First-principles data

SnHfS4 (Pmc21), 2D sheet, 2L | PET-OMAD-S+D3(BJ) (machine-learned potential) | cleavage energy: 0.56 J/m2
L12 SnNi3, point defect Hf(Sn), 1/8 substitution | r2SCAN+SOC | density of states within about 0.4 eV of the Fermi energy: 0.739 states/eV per atom
In2ZnIr(11-20) (P63/mmc), thickness t = 11.1 Å | HSE12 | work function Φ: 4.42 eV
Ru2Os7As6 (R3) | PBEsol | V/N: 15.2 Å^3/atom
B2NAs (C2), 2D sheet, layer count 1 | HSE06@PBE | conduction band minimum below the vacuum level: 3.54 eV
H6InGaN2F6 (Cm) | r2SCAN | density: 3.498 g cm⁻³ | average nearest-neighbor distance: 1.471 Å | unit-cell edge length a: 9.731 Å | cell parameter along the b axis: 5.693 Å | lattice parameter c: 5.700 Å | conventional-cell β: 90.64 degrees
B2 RuV (Pm-3m), point defect Cu(V), 1/16 substitution | PBEsol | energy of substitution: -0.32 eV
AgYSSe (P21) | optPBE-vdW | compression modulus: 59 GPa
Ir4Ba3Ge16 (Fmmm), point defect Ca(Ba) (18-fold site), 1/6 substitution | PBEsol | density of states within about 0.4 eV of the Fermi energy: 0.435 states/eV per atom
C15 Co2Ti, point defect Be(Co), 1/16 substitution | HSE06 | energy of substitution: -1.48 eV
FeSi-type ruthenium monosilicide (P213), point defect Se(Ru), 1/16 substitution | PBEsol (remark: doubtful) | energy of substitution: 3.68 eV
Ge3SiC (Cm), point defect B(C) (next to 3 Ge and 1 Si), 1/6 substitution | HSE06 | energy of substitution: -0.91 eV
monoclinic europium(II) iodide(001), thickness t = 7.7 Å | HISS | computed bandgap: 4.01 eV
MoSi2-type AlCr2, point defect Be(Al), 1/9 substitution | r2SCAN | unit-cell edge length a: 2.926 Å | lattice parameter c: 8.537 Å | ⟨dNN⟩ (dopant site, 14-fold coordination): 2.678 Å | change in average atomic volume: -1.339 %
GaRhFeRu (F-43m) | r2SCAN | compression modulus: 229 GPa
Pt4NiCu11 (Fmmm), neutral Cu vacancy (site 3 of 5), 32-atom cell | HSE06 | density of states within about 0.4 eV of the Fermi energy: 0.349 states/eV per atom
CuCNS (P63mc), Rh substituting for Cu, 5.56% Rh | HSE06 (remark: doubtful) | computed largest gap near EF: 1.971 eV [experimental value: undoped CuCNS (P63mc): band gap 3.6 eV]
UOS (uranium oxysulfide) (P4/nmm), (100) surface plane, thickness t = 9.4 Å | PBEsol (remark: doubtful) | work function Φ: 4.36 eV
IrLaSiP (P4/nmm), neutral point defect Si(Ir), 32 atoms/cell | PBEsol | density of states within about 0.4 eV of the Fermi energy: 0.371 states/eV per atom
Pt3Mg (Cmmm), point defect Ag(Pt) (next to 4 Mg and 8 Pt), 2.78% Ag substitution | r2SCAN+SOC | density of states within about 0.4 eV of the Fermi energy: 0.610 states/eV per atom
MgZn2-type BaNa2, point defect W(Na) (site 1 of 2), 1/24 substitution | r2SCAN | density of states within about 0.4 eV of the Fermi energy: 0.917 states/eV per atom
CrBa3O5 (I4/mcm), neutral point defect V(Cr), 36 atoms/cell | r2SCAN | cell spin magnetic moment: 2 μB | largest local spin magnetic moment μ_spin: 0.830 μB
CrCsSe2 (R3m) | PBEsol | magnetic moment per atom: 0.75 μB per atom
YHOSe(010) (P21/m), thickness t = 9.9 Å | HSE06 | E_surf: 0.64 J/m2